First-principles data

- InAu₅Mg₆ (#71): r2SCAN meta-GGA mean Mg Bader volume 5.9 Å3, mean Au Bader volume 31.1 Å3, mean In Bader volume 27.2 Å3
- V₂PaK₂O₇ (#12): HSE06 hybrid DFT calculated bandgap 1.0 eV
- TiRb₂TeSe₂ (#63): r2SCAN+rVV10 shortest Ti–Se bond length 2.52 Å, shortest Ti–Te bond length 2.59 Å, shortest Rb–Se bond length 3.43 Å
- Ti₆Ca₂O₁₁N₂ (#8): r2SCAN + SOC bandgap (r2SCAN, SOC included) 2.61 eV
- Sr2Ca6Au (Fm-3m): r2SCAN meta-GGA interband ε2 at 3 eV 2.3, interband ε2 at 5 eV 2.6
- Al₃Ni₁₂Ge (#123): r2SCAN meta-GGA net magnetization 0.21 T, spin polarisation P(EF) -65 %
- IrEuGe₂ (#63): r2SCAN+U Weiss temperature -36 K
- Pt₂La₆N (#14): r2SCAN meta-GGA 5d-projected electron count per La site in the occupied bands 2.0, centre of gravity of the occupied La 5d states with respect to the Fermi energy -1.77 eV, 4f-projected electron count per La site in the occupied bands 0.2, centre of gravity of the occupied La 4f states with respect to the Fermi energy -2.04 eV, 5d-projected electron count per Pt site in the occupied bands 8.8, centre of gravity of the occupied Pt 5d states with respect to the Fermi energy -3.56 eV
- Fe₃BO₃F₃ (#176): r2SCAN+U shifted to the HSE06 gap direct absorption onset at α = 1 μm⁻¹ 4.76 eV, calculated E_onset − Eg 1.13 eV, direct absorption onset at α = 10 μm⁻¹ 5.45 eV, direct optical absorption coefficient α at λ = 589 nm 0.00 per μm, ideal solar conversion efficiency of a 0.5 micron thick PV cell without phonon-assisted absorption 0.0 %
- Ti₄GeSb₇ (#6): r2SCAN meta-GGA density of states at the Fermi energy 0.36 per eV per atom
- Ga₆Zr₁₀N (#162): r2SCAN meta-GGA 4d-projected electron count per Zr site in the occupied bands 2.9, centre of gravity of the occupied Zr 4d states with respect to the Fermi energy -1.61 eV, 4s-projected electron count per Ga site in the occupied bands 1.1, centre of gravity of the occupied Ga 4s states with respect to the Fermi energy -6.35 eV, 4p-projected electron count per Ga site in the occupied bands 2.4, centre of gravity of the occupied Ga 4p states with respect to the Fermi energy -1.82 eV
- GaPt₂Mg (#123): r2SCAN meta-GGA shear modulus G 74.4 GPa, Young's modulus E 195 GPa, Poisson's ratio 0.31, crystallographic density Dx 13.5 g cm⁻³, bulk modulus B 171 GPa, universal elastic anisotropy (AU) 0.44
- Rb2MgTlSb2 (Ibam): r2SCAN+rVV10 reflectivity (450 nm) 37 %, reflectivity (550 nm) 37 %, reflectivity (633 nm) 31 %, reflectivity (650 nm) 30 %
- MnGa2O4 (Fd-3m): r2SCAN+U E(VB) − E(VB−1) in the spin channel of the valence-band maximum 0.00 eV
- Re₂Cd₂O₇ (#227): r2SCAN meta-GGA atomic volume 12 Å3/atom [experiment: volume 12.13 Å³/atom (diffraction)]
- Cu₃F₈ (#14): r2SCAN meta-GGA ⟨q_Bader⟩(Cu) 1.65 e, ⟨q_Bader⟩(F) -0.62 e